Computed values

ordered TiSe1.5Te0.5 (P3m1, trigonal) / r2SCAN+rVV10 / mean atomic volume: 23.9 Å³ per atom
LaIr2Ga2 (I4/mmm, tetragonal) / SevenNet-l3i5 (machine-learned potential) / mean atomic volume: 19.3 Å³ per atom
NpPd5Al2 (I4/mmm, tetragonal) / GGA-PBEsol (remark: not the ground state) / mean atomic volume: 15.6 Å³ per atom
PtPd2Cu9 (P4/mmm), -1% uniaxial strain along [100] / r²SCAN / mean atomic volume: 12.4 Å³ per atom
CO2 (P42/mnm, tetragonal), at 4 gigapascals / rVV10 / mean atomic volume: 11.3 Å³ per atom; vs experiment: CO2 (Pa-3) at ambient pressure: volume = 14.82 Å³/atom (150 K, diffraction)
GeAsSe (Pnna, orthorhombic), +1.5% uniaxial deformation along [100] / rev-vdW-DF2 / mean atomic volume: 26.0 Å³ per atom; vs experiment: unstrained GeAsSe (Pnna): volume = 24.94 Å³/atom (diffraction)
A15 Ta3Sn / PET-OMat-S (machine-learned potential) / mean atomic volume: 18.8 Å³ per atom; vs experiment: volume = 18.36 Å³/atom (diffraction)
Mg3Pt3Zn2 (Immm, orthorhombic), (001) plane strained biaxially by +0.5% / SevenNet-0 (machine-learned potential) / mean atomic volume: 15.6 Å³ per atom